HSE06 gives Sc4AsTeSe3 (P1) (Cm order) a calculated bandgap of 0.00 eV.
r2SCAN predicts that Lu3In5 (Cmmm) (on the lattice of Sc3In5) has a mean NN distance of 3.090 Å and an average of the 12 shortest interatomic distances from the Lu site of 3.177 Å.
r2SCAN gives ScIn2BN4 (R3m) a calculated bandgap of 0.84 eV.
r2SCAN predicts that PdTe (Fm-3m) (+1.5% (001) biaxial strain) has a volume of 22.1 Å³ per atom. Experiment gives unstrained PdTe (P63/mmc) a volume of 21.17 Å³/atom (diffraction).
SevenNet-l3i5 (machine-learned potential) gives V5Cu (P4/mmm) (remark: without LO-TO splitting) a highest phonon wavenumber at q = 0 (without LO–TO splitting) of 221 cm^-1.
r2SCAN+rVV10 gives CdSnSSe (Pmm2) (external pressure of 2 GPa) a density of states N(E) averaged over approximately EF ± 0.2 eV of 0.196 states/eV per atom.
HSE06 predicts that SnSe (P21/m) (-1% uniaxial deformation along [100]) (remark: doubtful) has a hole conductivity effective mass (directional harmonic mean) of 0.142 m₀. Experiment gives unstrained SnSe (orthorhombic, distorted NaCl, Pnma) a hole mass of 0.15 m_e.
PBEsol gives wurtzite-stannite Cu2HgGeS4 (Pmn21) (+2.25% biaxial strain in the (010) plane) an energy difference ΔE with respect to the unstrained lattice of 7.569 meV atom⁻¹ and a mean biaxial stress (tension positive) of 2.774 GPa.
HSE06 gives Ba4IrO6 (R-3c) a net magnetic moment μ of 0.09 Bohr magnetons per atom.
BEEF-vdW predicts that MgCdPbSnTe4 (P2/m) (remark: doubtful: it includes the strain energy of another functional's geometry) has a ΔHf of -0.42 eV/atom.
PET-OMat-S+D3(BJ) (machine-learned potential) predicts that Sr3Mg2Li2As4 (P-3m1) has a lowest optical-branch frequency at the BZ center (negative for an imaginary mode) of 62.76 cm^-1.
rVV10 gives ReVS2Se2 (P-6m2) a ΔHf of -0.54 eV/atom.
r2SCAN gives ScAg3As2O8 (C2/m) (+2.4% (100) biaxial strain) a volume of 13.7 Å³ per atom.
r2SCAN predicts that Ti6ZnSn (P4/mmm) (-3% uniaxial deformation along [001]) has a mean strain normal to the load axis of 1.278 %.
PBEsol+SOC gives CoIr5Si3 (I-4m2) (remark: doubtful) a net magnetic moment μ of 0.04 Bohr magnetons per atom.
HSE06 predicts that ordered Ba0.25Sr0.75ZrO3 (P-42m) (ε_biax = +1% in the (001) plane, all other strains zero) has a calculated minimum direct band gap of 5.068 eV.